First-principles data

| formula | symmetry | system | functional | remark | result | lab value |
|---|---|---|---|---|---|---|
| ZrSiO4 | F-43m | - | HSE06@PBE | - | calculated Eg^dir 6.480 eV | - |
| CuGaS2 | P4/mmm | -2.4% uniaxial strain along [001] | r2SCAN+rVV10 | - | volume per atom 15.3 A^3/atom | unstrained CuGaS2 (I-42d): volume = 18.72 Å³/atom (diffraction) |
| 2H-NbSe₂ | - | - | r2SCAN+D3(BJ) | - | incompressibility 46 GPa | bulk modulus = 41 GPa |
| L10 PdZn | P4/mmm, #123 | +1% uniaxial strain along [100] | MACE-MPA-0 (machine-learned potential) | without LO-TO splitting | top zone-centre optical mode 174 cm^-1 | - |
| BiCoS3 | P4mm | -1% uniaxial strain along [001] | PBEsol | - | DOS near EF (about ±0.2 eV) 0.810 states/eV per atom; uniaxial stress (tension positive) -0.193 GPa | - |
| InN (indium nitride) | F-43m, #216 | - | PBE+D3 | - | calculated bandgap energy 0.00 eV | band gap = 0.61 eV (zincblende, direct) |
| B3 AlP | - | -1.2% biaxial strain in the (110) plane | GFN1-xTB (tight binding) | without LO-TO splitting | top zone-centre optical mode 385 cm^-1 | unstrained AlP (F-43m): zone-centre TO phonon = 54.6 meV (300 K) |
| Hf₅Ge₃ (hafnium germanide) | P6₃/mcm, #193 | - | PBE | - | formation energy -0.67 eV per atom | - |
| Nb₂Ti₃W₃N₈ (niobium titanium tungsten nitride) | P3m1, #156 | +2% biaxial strain in the (0001) plane | r2SCAN | - | DOS near EF (about ±0.4 eV) 0.335 states/eV per atom; strain energy 17.68 meV atom⁻¹; mean biaxial stress (tension positive) 13.79 GPa | - |
| sulvanite Cu₃NbS₄ | P-43m, #215 | +2% uniaxial strain along [001] | LDA (VWN) | - | calculated Eg^dir 2.018 eV | - |
| Y₃In₅N₈ (yttrium indium nitride) | Cmm2, #35 | - | HSE06@PBE | - | calculated Eg^dir 2.075 eV | - |
| BiBr3 | - | sheet | PBE+D3 | - | calculated Eg^dir 3.067 eV | - |
| ZrMoTe4 | P-6m2 | - | PBEsol | - | DOS near EF (about ±0.2 eV) 0.351 states/eV per atom | - |
| Ga₄Cl₇ (gallium chloride) | R-3m, #166 | at 6 GPa | r2SCAN | - | length of lattice vector a 6.485 Å; c-axis length 39.59 Å; mass density 3.641 g/cm^3; average nearest-neighbor distance 2.363 Å; distance from chlorine to the closest atom in its first coordination shell 2.140 Å; longest Cl–neighbour distance in the first coordination sphere 2.319 Å | - |
| ordered In₀.₅Ga₀.₅FeO₃ | P-3m1, #164 | no spin | PBE+U | - | DOS near EF (about ±0.2 eV) 0.325 states/eV per atom | - |
| WRuN | P4/nmm | -2.4% uniaxial strain along [100] | PBEsol | - | volume per atom 11.2 A^3/atom | - |
| V₄OsSb₂ (vanadium osmium antimonide) | I4/mcm, #140 | - | PBE | - | calculated Eg sampled on the k-grid (possibly larger than the full-zone gap, set to 0 when less than 0.1 eV) 0.00 eV | - |
| SnWO5 | Cm | - | r2SCAN | - | length of lattice vector a 12.54 Å; cell parameter along the b axis 7.161 Å; c-axis length 7.137 Å; mass density 7.103 g/cm^3; average nearest-neighbor distance 1.908 Å; ∠(a, c) of the conventional cell 123.2 degrees | - |
| GeZrO3 | Amm2 | - | SevenNet-0 (machine-learned potential) | - | volume per atom 14.6 A^3/atom | - |
| Co-Pt-Ni compound CoPt₂Ni | Pmmm, #47 | +3% biaxial strain in the (100) plane | PBEsol | - | volume per atom 13.4 A^3/atom | - |
| GaSb₂ (gallium antimonide) | Pa-3, #205 | - | MACE-MPA-0 (machine-learned potential) | - | volume per atom 26.2 A^3/atom | - |
| Mg-Mn-Sn compound MgMn₆Sn₆ | P6/mmm, #191 | spins alternating (10-11) planes | PBEsol | - | mass density 7.939 g/cm^3; average nearest-neighbor distance 2.723 Å | - |
| CsKH6PbO6 | R3 | - | SevenNet-0 (machine-learned potential) | - | lowest zone-center optical phonon frequency (negative if imaginary) 54.68 cm^-1 | - |
| Ba2ZrPbO6 | P4/mmm | - | HSE06@PBE | - | calculated Eg^dir 3.059 eV | - |
| Ti-Ta-W compound Ti₂TaW₃ | P3m1, #156 | +1.6% biaxial strain in the (0001) plane | PBEsol | - | DOS near EF (about ±0.2 eV) 1.087 states/eV per atom; strain energy 8.374 meV atom⁻¹; mean biaxial stress (tension positive) 5.475 GPa | - |
| ordered CdS₀.₈Se₀.₂ | Imm2, #44 | +2.4% uniaxial strain along [001] | Stillinger-Weber (force field) | - | strain energy 3.668 meV atom⁻¹; uniaxial stress (tension positive) 1.965 GPa | - |
| WN (tungsten nitride) | P6₃mc, #186 | - | rVV10 | - | DOS near EF (about ±0.2 eV) 0.734 states/eV per atom | - |
| Ca₂OsGaO₆ (calcium osmium gallium oxide) | Fm-3m, #225 | - | HSEsol | not the ground state | calculated bandgap energy 1.79 eV | - |
| α-Ta₅Si₃ | - | +1% biaxial strain in the (001) plane | SevenNet-l3i5 (machine-learned potential) | - | volume per atom 16.2 A^3/atom | unstrained Ta5Si3 (I4/mcm): volume = 15.76 Å³/atom (diffraction) |
| Pt-Co-Cu-Al compound PtCoCuAl | Pmmm, #47 | at 9 GPa | PBE | - | DOS near EF (about ±0.2 eV) 0.764 states/eV per atom; degree of spin polarisation around EF -65.61 %; highest spin moment of any atom 0.974 μ_B | - |
| tetragonal BaO2 | I4/mmm | +2% uniaxial strain along [100], other dimensions held | PBEsol | - | calculated bandgap energy 2.05 eV | - |
| α-CdSO₄ | - | - | PBE0@PBE | - | calculated bandgap energy 5.70 eV | - |